Computed values

1. Si5C3Ge2 [Imm2], +3% uniaxial strain along [001]: GFN1-xTB (tight binding) (remark: doubtful: it relaxed to a cell whose proportions differ from the given one's by over 8%) density of states within about 0.2 eV of the Fermi level 0.066 states/eV per atom, energy relative to the unstrained cell 5.594 meV/atom, uniaxial stress, positive in tension 4.011 GPa
2. NbPBr [P-6m2]: PBE+D3(BJ) (remark: doubtful) density of states within about 0.2 eV of the Fermi level 0.399 states/eV per atom
3. WPF [P-6m2]: r2SCAN+rVV10 density of states within about 0.2 eV of the Fermi level 0.746 states/eV per atom
4. Zr5C2N3 [R-3m]: revPBE density of states within about 0.2 eV of the Fermi level 0.254 states/eV per atom
5. Hf4C3N [Cmmm], -1.5% uniaxial strain along [100]: DFT-PBE density of states within about 0.2 eV of the Fermi level 0.164 states/eV per atom
6. WMoN2 [P3m1], -1.6% biaxial strain in the (0001) plane: DFT-PBE density of states within about 0.2 eV of the Fermi level 0.351 states/eV per atom, energy relative to the unstrained cell 13.24 meV/atom, mean in-plane stress, positive in tension -12.65 GPa
7. Pt4GeSi3 [Pm], +2.4% biaxial strain in the (100) plane: DFT (LDA) density of states within about 0.2 eV of the Fermi level 0.285 states/eV per atom
8. Nb-V-In compound NbV2In [Ama2], -1.5% biaxial strain in the (001) plane: DFT-PBE density of states within about 0.2 eV of the Fermi level 1.183 states/eV per atom, energy relative to the unstrained cell 4.939 meV/atom, mean in-plane stress, positive in tension -3.356 GPa
9. gold copper antimonide (AuCuSb) [P4/nmm]: DFT (LDA) density of states within about 0.2 eV of the Fermi level 0.328 states/eV per atom
10. NbTi3Si2Ge2 [Pmm2], +0.8% biaxial strain in the (001) plane: DFT-r2SCAN density of states within about 0.2 eV of the Fermi level 0.460 states/eV per atom, energy relative to the unstrained cell 1.550 meV/atom, mean in-plane stress, positive in tension 2.289 GPa
11. niobium zirconium silicide (NbZr3Si4) [Pmmm], on the lattice of NbTi3Si4: DFT-PBEsol density of states within about 0.2 eV of the Fermi level 0.488 states/eV per atom
12. NbTa2CN2 [P-6m2], on the lattice of NbW2CN2: revPBE density of states within about 0.2 eV of the Fermi level 0.361 states/eV per atom
13. titanium nickel silicide (Ti3NiSi4) [Pm], +2.25% biaxial strain in the (001) plane, other dimensions held: AM05 density of states within about 0.2 eV of the Fermi level 0.511 states/eV per atom
14. ordered Hf0.6Zr0.4N [Immm], -4.5% uniaxial strain along [010]: DFT-r2SCAN density of states within about 0.2 eV of the Fermi level 0.282 states/eV per atom
15. neodymium rhodium carbide (NdRh3C) [Pm-3m]: DFT (LDA) (remark: doubtful) density of states within about 0.2 eV of the Fermi level 2.792 states/eV per atom
16. Mn-Au-Al compound Mn2AuAl [Pmmm], -1.5% biaxial strain in the (001) plane: DFT-r2SCAN density of states within about 0.2 eV of the Fermi level 0.613 states/eV per atom, mean Fermi velocity 3.697 10⁵ m/s, spin polarisation near the Fermi level -44.88 %, largest spin moment on one atom 3.512 μB
17. Ca2N [R-3m]: MS2 density of states within about 0.2 eV of the Fermi level 0.297 states/eV per atom, mean Fermi velocity 4.690 10⁵ m/s
18. bcc Ag: DFT-r2SCAN (remark: doubtful) density of states within about 0.2 eV of the Fermi level 0.271 states/eV per atom
19. alpha-Co [P63/mmc], +1% biaxial strain in the (0001) plane: DFT-PBEsol density of states within about 0.2 eV of the Fermi level 0.854 states/eV per atom, spin polarisation near the Fermi level -62.06 %, largest spin moment on one atom 1.594 μB, mean in-plane stress, positive in tension 4.880 GPa [measured: unstrained Co (P63/mmc): ordered moment = 1.71 μB (powder, for Co)]
20. rock salt HfC [Fm-3m], +1.12% shear strain between [001] and [110]: vdW-DF-cx density of states within about 0.2 eV of the Fermi level 0.142 states/eV per atom, energy relative to the unstrained cell 0.836 meV/atom, shear stress 1.956 GPa
21. LaSnPd2 [P4/mmm]: DFT-r2SCAN density of states within about 0.2 eV of the Fermi level 0.495 states/eV per atom, shear modulus (Hill average) 17.04 GPa, Young's modulus (Hill average) 48.16 GPa, elastic constant C11 140.4 GPa, elastic constant C12 86.20 GPa, elastic constant C13 73.53 GPa
22. Ta-Ga compound Ta3Ga [Cmmm], on the lattice of V3Ga: DFT-PBEsol density of states within about 0.2 eV of the Fermi level 0.631 states/eV per atom, mean Fermi velocity 6.039 10⁵ m/s
23. ordered TiTa0.5Nb0.5Ru2 [P4/mmm], +2.4% biaxial strain in the (001) plane: DFT-PBE density of states within about 0.2 eV of the Fermi level 0.891 states/eV per atom, mean in-plane stress, positive in tension 5.080 GPa
24. Li-Sc compound LiSc [P4mm]: DFT (LDA) density of states within about 0.2 eV of the Fermi level 1.204 states/eV per atom
25. tantalum selenide (TaSe2), nanosheet, -1.5% uniaxial strain along a shortest lattice vector: WC density of states within about 0.2 eV of the Fermi level 0.792 states/eV per atom
26. ordered NiGe0.5Si0.5 [Pmc21], +2% biaxial strain in the (010) plane: DFT-PBEsol density of states within about 0.2 eV of the Fermi level 0.260 states/eV per atom, energy relative to the unstrained cell 7.732 meV/atom, mean in-plane stress, positive in tension 4.809 GPa
27. Zn4VN4 [P-43m]: DFT-PBEsol density of states within about 0.2 eV of the Fermi level 0.371 states/eV per atom, spin polarisation near the Fermi level 69.54 %, largest spin moment on one atom 0.845 μB
28. Sr2TiRuO6 [P4/mmm]: DFT (LDA) density of states within about 0.2 eV of the Fermi level 0.352 states/eV per atom
29. hafnium tantalum carbide (HfTaC2) [P4/mmm], at 5 GPa: DFT-r2SCAN density of states within about 0.2 eV of the Fermi level 0.248 states/eV per atom
30. TaNbP2 [C2/m]: rSCAN density of states within about 0.2 eV of the Fermi level 0.591 states/eV per atom
31. Hf-Ag-Cu compound Hf4AgCu [C2/m], -3% uniaxial strain along [001], other dimensions held: DFT-PBEsol density of states within about 0.2 eV of the Fermi level 0.474 states/eV per atom, uniaxial stress, positive in tension -6.545 GPa
32. Cu2SbBi [P-6m2]: DFT (LDA) density of states within about 0.2 eV of the Fermi level 0.419 states/eV per atom, mean Fermi velocity 8.185 10⁵ m/s